DFT results

At the GW (G0W0@PBEsol) level, ordered RbCl₀.₈I₀.₂ [P4/mmm, no. 123] (at 1.5 GPa) shows a calculated smallest direct gap of 6.412 eV.

According to rigid-ion Morse (force field), Ge1 Mg2 O6 Ti1 [R3, no. 146] (+1.2% biaxial strain in the (0001) plane) has an energy relative to the unstrained cell of 3.912 meV/atom and a mean in-plane stress, positive in tension of 4.988 GPa.

According to PBEsol, MgCdZn4O6 [P3m1] (+1% uniaxial strain along [1-100]) has a mean transverse strain of -0.365 %.

According to PBE+U, Co1 Ge2 Lu1 O7 [Cmme, no. 67] has a volume of 11.1 Å³ per atom.

At the MACE-MPA-0 (machine-learned potential) level, NbMoN2 [P-6m2] shows a volume of 10.4 Å³ per atom.

According to PBE, a sheet of As1 S1 Sb1 Te2 (+3.2% biaxial strain in its plane) (remark: doubtful) has an electron affinity of 5.36 eV.

At the PBE level, HfN [F-43m] shows a volume of 14.6 Å³ per atom. Experiment gives HfN (Fm-3m) a volume of 11.53 Å³/atom (diffraction).

According to PBE+D3(BJ), Sb₂Te₃ (antimony(III) telluride) [Pnma, no. 62] (-2.4% uniaxial strain along [001]) has a lattice constant a of 12.66 Å, a lattice constant b of 4.247 Å, a lattice constant c of 11.73 Å, a density of 6.596 g/cm³, a mean distance to the nearest neighbour of 2.915 Å and a shortest distance from Te to its first shell of neighbours of 2.861 Å. Measurements on unstrained Sb2Te3 (trigonal, R-3m) find a density of 6.47 g/cm³.

According to PBE, ordered IrNiGe₀.₅Si₀.₅ [P6̄m2, no. 187] has a density of 13.02 g/cm³, a mean distance to the nearest neighbour of 2.442 Å, a lattice constant a of 4.020 Å, a lattice constant c of 5.488 Å and a mean distance from the Ir site to its 14 nearest neighbours of 2.703 Å.

According to LDA, Al4 Hg1 Ni1 [R3̄m, no. 166] (-3% biaxial strain in the (0001) plane) has a density of states within about 0.2 eV of the Fermi level of 0.293 states/eV per atom.

According to PBEsol, ordered Rb₀.₅Li₀.₅SnCl₃ [P4/mmm, no. 123] (at 3 GPa) has a calculated band gap of 0.33 eV.

According to rev-vdW-DF2, Sn1 Te4 Ti1 [P3̄m1, no. 164] (at 1.5 GPa) has a change in volume of -4.121 %.